Simulation summary

* HgSe in Pmmn: DFT-PBEsol (remark: without LO-TO splitting) top zone-centre optical mode 183 cm^-1; vs lab value: HgSe (F-43m): highest zone-centre phonon 132 cm⁻¹ (far-infrared reflectivity)
* AlCuIr2 in Fm-3m, cubic: DFT-PBEsol (remark: without LO-TO splitting) top zone-centre optical mode 327 cm^-1
* TaCo2B2 in I4/mmm, -0.75% biaxial strain in the (110) plane: DFT-HSE06 (remark: without LO-TO splitting) top zone-centre optical mode 678 cm^-1
* Si5C3 in R3m, rhombohedral, -1% uniaxial strain along [0001]: non-SCC DFTB (tight binding) (remark: doubtful: it relaxed to a cell whose proportions differ from the given one's by over 8%; without LO-TO splitting) top zone-centre optical mode 1051 cm^-1
* TaRuAl in Imma: PET-OMat-S (machine-learned potential) (remark: without LO-TO splitting) top zone-centre optical mode 509 cm^-1
* Ag7Ir in Fm-3m, cubic: BEEF-vdW (remark: without LO-TO splitting) top zone-centre optical mode 170 cm^-1
* Cu9Au2Ag in P-3m1, trigonal: DFT-PBEsol (remark: without LO-TO splitting) top zone-centre optical mode 232 cm^-1
* Ir2LaB2N in I4/mmm, tetragonal: DFT-r2SCAN (remark: without LO-TO splitting) top zone-centre optical mode 1072 cm^-1
* Ni2La2O3N in Fmmm, orthorhombic: DFT-r2SCAN (remark: without LO-TO splitting) top zone-centre optical mode 598 cm^-1
* CsBrCl2 (cesium bromodichloride) in R-3m, rhombohedral: DFT-r2SCAN (remark: without LO-TO splitting) top zone-centre optical mode 271 cm^-1
* L21 AlCu2Ti: optB88-vdW (remark: without LO-TO splitting) top zone-centre optical mode 274 cm^-1
* BN in F-43m, +2.4% uniaxial strain along [001]: HISS (remark: without LO-TO splitting) top zone-centre optical mode 1097 cm^-1; vs lab value: unstrained BN (zinc blende (cubic), F-43m): highest zone-centre phonon 1056 cm⁻¹ (Raman scattering)
* AlB2-type scandium diboride, +1.6% biaxial strain in the (0001) plane: DFT-HSE06 (remark: without LO-TO splitting) top zone-centre optical mode 783 cm^-1
* Zr4InB2Se in P-6m2: DFT-PBEsol (remark: without LO-TO splitting) top zone-centre optical mode 542 cm^-1
* VZr3Ta2N6 in P-6m2, hexagonal: DFT-PBEsol (remark: without LO-TO splitting) top zone-centre optical mode 665 cm^-1
* Zn3La2Ca in P4/mmm, tetragonal: DFT-r2SCAN (remark: without LO-TO splitting) top zone-centre optical mode 164 cm^-1